Crystal	Symmetry	System	Functional	Result	measured
Rb3(B12H12)Cl	R-3m	-	HSE06 hybrid DFT	computed minimum direct energy gap 6.46 eV; bandgap calculated with spin–orbit coupling (SOC) 6.40 eV	-
Li3Bi7S12	C2/m	-	r2SCAN meta-GGA	Li–S nearest-neighbor distance 2.52 Å; Bi–S nearest-neighbor distance 2.58 Å	-
Y3Rh2Sn3	Cmcm	-	r2SCAN meta-GGA	DOS at the Fermi level (SOC included) 0.53 per eV per atom	-
K2La2PaS6	C2/m	-	r²SCAN+rVV10	electron effective mass for density of states calculations 3.4 m_e; CB effective density of states at 300 K 1.6e+20 cm⁻³; energy separation to the next conduction band of the same spin 0.00 eV; ΔE from CBM to opposite-spin CBM 0.08 eV; m_h* 46 m_e; m*_DOS,h 10 m_e	-
V2GaN	R-3m	-	r2SCAN meta-GGA	V–N nearest-neighbor distance 2.00 Å; V–Ga nearest-neighbor distance 2.73 Å	-
CaCoB14	Imma	-	r2SCAN meta-GGA	Néel temperature 327 K; T_MFA 644 K; T_CW -767 K; magnon bandwidth W 130 meV; maximum magnon velocity 64 km s⁻¹; minimum spin-wave velocity 33 km s⁻¹	-
NaLi2BeF6	C2/c	-	r2SCAN meta-GGA	average Na Bader charge 0.91 e; average Li Bader charge 0.92 e; average Be Bader charge 1.78 e; average F Bader charge -0.75 e	-
Cs3Sr2UTe6	C2/m	-	r²SCAN+rVV10	magnitude of m_s(U) with SOC 1.52 μB	-
Mg2ScTa3N6	C2/m	-	r2SCAN meta-GGA	lightness (L*) 73; CIELAB a* 5; colour coordinate b* 29; CIELAB chroma 29	-
C9H6Br3N	P-1	-	r²SCAN + SOC	valence-band spin splitting 0.00 meV; valence-band spin-splitting coefficient α 0.00 eV Å; spin-splitting energy ΔE (CB) 0.00 meV; conduction band spin splitting parameter α_c 0.00 eV Å	-
La2Pd4Zn3In	P-4m2	-	r2SCAN meta-GGA	interband contribution to ε_2 at 3 eV 7.9; interband contribution to ε_2 at 5 eV 4.9	-
C10H12CoN2O8S2	C2/c	-	r²SCAN+rVV10	magnitude of e²qQ/h at the Co site 126 MHz; highest-frequency Co NQR line 24.9 MHz; electric field gradient V_zz at S 1.11 ×10²¹ V/m²; electric field gradient asymmetry η at the sulfur nucleus 0.82; magnitude of e²qQ/h at the S site 1.86 MHz; highest-frequency S NQR line 1.03 MHz	-
Fr3Na2F5	I4/mmm	-	HSE06 hybrid DFT	computed VBM–CBM gap 6.5 eV	-
Sr2EuMoO6	P21/c	-	r2SCAN meta-GGA	orbital-resolved DOS at E_F for Sr 4d (eV⁻¹ per Sr atom) 0.017; orbital-resolved DOS at E_F for Eu 5d (eV⁻¹ per Eu atom) 0.065; orbital-resolved DOS at E_F for Eu 4f (eV⁻¹ per Eu atom) 2.31; orbital-resolved DOS at E_F for Mo 4d (eV⁻¹ per Mo atom) 0.41; orbital-resolved DOS at E_F for O 2p (eV⁻¹ per O atom) 0.038	-
Sc4CO3	Pm-3m	-	r2SCAN meta-GGA	λ_dip (reflectance) 530 nm; reflectance at the dip minimum 15 %	-
Ta4NiAs	I422	-	r2SCAN meta-GGA	DOS at the Fermi level (SOC included) 0.54 per eV per atom	-
NiPt2Ge3	C2/m	-	r2SCAN meta-GGA	DOS at the Fermi level (SOC included) 0.39 per eV per atom	-
Ba4NdMn3O12	R-3m	-	r²SCAN+U	avg. Bader vol. (Ba) 23.1 Å^3; avg. Bader vol. (Nd) 15.6 Å^3; avg. Bader vol. (Mn) 6.5 Å^3; avg. Bader vol. (O) 13.4 Å^3	-
Ac2SnI2	R-3m	119Sn Mössbauer spectrum	r²SCAN+rVV10	tin isomer shift referenced to SnO2 or CaSnO3 1.88 mm/s; quadrupolar splitting for Sn -0.04 mm/s; electric field gradient V_zz at Sn 0.45 ×10²¹ V/m²; electric field gradient asymmetry η at the tin nucleus 0.00	-
KHg2F6	C2/m	-	r²SCAN+rVV10	interband contribution to ε_2 at 0.5 eV 0.00; interband contribution to ε_2 at 0.75 eV 0.00; interband contribution to ε_2 at 1 eV 0.00; interband contribution to ε_2 at 1.25 eV 0.00; interband contribution to ε_2 at 1.5 eV 0.09; interband contribution to ε_2 at 2 eV 0.31	-
Sr2SeS	P4/mmm	-	r2SCAN meta-GGA	r2SCAN-calculated gap in the absence of spin-orbit effects 2.75 eV	-
Cs2BaMnBr6	Fm-3m	-	HSE06 hybrid DFT	highest Mn on-site moment magnitude within atom-centered spheres 4.54 μB	-
PdPtCl6	C2/m	-	r²SCAN+rVV10	E_hull 30 meV/atom; energy of cohesion 2.95 eV atom⁻¹; calculated density 4.76 g cm⁻³; ΔE_f with SOC -0.656 eV atom⁻¹	-
LaPdSn2	Cmcm	-	r2SCAN meta-GGA	volume per atom 25 Å3/atom	-
w-BN	P63mc	-	GW (G0W0@r²SCAN)	computed minimum direct energy gap 10.82 eV; quasiparticle weight at the valence band maximum 0.84; QP weight at the CBM 0.86	BN (hexagonal (h-BN), P63/mmc): smallest direct gap 6.4 eV (film, 300 K, photocurrent spectroscopy)
K3TlIn2I6	C2/m	-	r²SCAN+rVV10	E_form -1.1 eV atom⁻¹	-
MoPt2	Immm	-	r2SCAN meta-GGA	avg. Im ε_inter for λ from 800 to 2500 nm 41	-
Zr5Ni	P4/mmm	-	r2SCAN meta-GGA	volume per atom 21 Å3/atom	-
Cs2Al2As2O7	Imm2	-	r2SCAN meta-GGA	electron occupation of the 5p subshell per cesium atom 5.9; occupied Cs 5p band center relative to the valence band maximum -7.20 eV; electron occupation of the 3p subshell per aluminum atom 0.8; occupied Al 3p band center relative to the valence band maximum -3.91 eV; electron occupation of the 4s subshell per arsenic atom 1.2; occupied As 4s band center relative to the valence band maximum -6.96 eV	-
TiMo4Al	C2/m	-	r2SCAN meta-GGA	E_form -0.1 eV atom⁻¹	-
La2MgZn2	P4/mbm	-	r2SCAN meta-GGA	nearest-neighbour Zn–Zn distance 2.89 Å; La–Zn nearest-neighbor distance 3.12 Å; Mg–Zn nearest-neighbor distance 3.22 Å	-
ZrSe2	R-3m	-	r²SCAN+rVV10	incompressibility 33 GPa	-